With DFT (r2SCAN), we obtain for ThCo11 in I41/amd a V/N of 12.5 Å³/atom. With r2SCAN+rVV10, we obtain for Fe2Mn5Cd2S10 in P1 a V/N of 21.7 Å³/atom. Calculations on RuFeSr2O6 in I4/m with DFT (PBE) yield a V/N of 12.3 Å³/atom. In the lab, Ir2CeGe2 (P4/nmm) shows a volume of 18.14 Å³/atom (diffraction). With DFT (PBE), we obtain for Ir2CeGe2 in P4/nmm a V/N of 18.4 Å³/atom. With DFT (r2SCAN), we obtain for FeGe2 in I4/mcm a V/N of 14.3 Å³/atom. With r2SCAN+rVV10, we obtain for HgCaO2 in R-3m a V/N of 17.0 Å³/atom. Calculations on VNiLa2O6 in R-3 with r2SCAN+U yield a V/N of 11.9 Å³/atom. With DFT (r2SCAN), we obtain for PdFeBaAs2 in I4/mmm a V/N of 22.1 Å³/atom. In the lab, VLiCs2O4 (Cmc21) shows a volume of 19.02 Å³/atom (diffraction). With DFT (r2SCAN), we obtain for VLiCs2O4 in I-4 a V/N of 18.0 Å³/atom. With DFT (r2SCAN), we obtain for ReFe2CoN4 in I-42m a V/N of 11.6 Å³/atom. Calculations on TiInSn in Pbam (no spin) with DFT (r2SCAN) yield a V/N of 22.1 Å³/atom. With DFT (r2SCAN), we obtain for ReAgBa2O6 in R-3 a V/N of 15.0 Å³/atom. Experimentally, CuI (F-43m) has a volume of 29.08 Å³/atom (diffraction). Calculations on γ-copper(I) iodide with r2SCAN+D4 yield a V/N of 26.9 Å³/atom. Calculations on SrCa2BiN in P4/mmm with DFT (r2SCAN) yield a V/N of 25.1 Å³/atom. Calculations on BeV6P in Pm-3 with DFT (PBE) yield a V/N of 12.4 Å³/atom. Calculations on chromium oxide trifluoride in Cm with r2SCAN+U yield a V/N of 16.6 Å³/atom. Calculations on Cd2Rb10O7 in R-3 with DFT (r2SCAN) yield a V/N of 25.8 Å³/atom. Calculations on SrLaTi2O6 in I-42m with DFT (r2SCAN) yield a V/N of 12.0 Å³/atom. In experiments on Gd2S3 (Pnma), the volume is 22.06 Å³/atom (293 K, diffraction). Calculations on gadolinium sesquisulfide in I-42d with r2SCAN+rVV10 yield a V/N of 21.9 Å³/atom. Calculations on V6BeSi in Pm-3 with DFT (PBE) yield a V/N of 12.7 Å³/atom. With HSEsol, we obtain for chalcopyrite CuBS2 a V/N of 13.8 Å³/atom. With r2SCAN+rVV10, we obtain for LuRbOF2 in Pmma (spin-restricted) a V/N of 16.5 Å³/atom. With r2SCAN+rVV10, we obtain for BiRb2Cs in F-43m a V/N of 46.5 Å³/atom. With r2SCAN+U+rVV10, we obtain for TiRbCl3 in Pm-3m a V/N of 26.0 Å³/atom. With DFT (PBE), we obtain for SbBO3 in R3 a V/N of 34.3 Å³/atom. Experiment gives KO (Cmce) a volume of 19.10 Å³/atom (diffraction). With r2SCAN+U, we obtain for potassium peroxide in I4/mmm a V/N of 20.8 Å³/atom. With DFT (r2SCAN), we obtain for Sc2Zr3Ga3 in P63/mcm (no spin) a V/N of 20.4 Å³/atom. With DFT (r2SCAN), we obtain for Fe3Co5B2 in P4/mbm a V/N of 10.0 Å³/atom. With DFT (PBE), we obtain for MnLa4 in P-3m1 a V/N of 33.0 Å³/atom. Calculations on Mg3CaSe4 in Pm with HSEsol yield a V/N of 27.8 Å³/atom. Calculations on Re3WHf2 in P63/mmc with DFT (r2SCAN) yield a V/N of 17.4 Å³/atom. With r2SCAN+U+rVV10, we obtain for MoFeCl6 in R3 a V/N of 22.1 Å³/atom.